Computed values

Q: What does DFT-PBE give for ordered Na0.5Li0.5BiF6 (R-3m, no. 166)?
A: The calculated band gap is 2.53 eV.

Q: What does HSE06+D3(BJ) give for rutile GeO2 (P4_2/mnm, no. 136)?
A: The calculated band gap is 3.53 eV.
Experiment gives GeO2 (P42/mnm) a band gap of 4.68 eV (rutile, 10 K, optical absorption).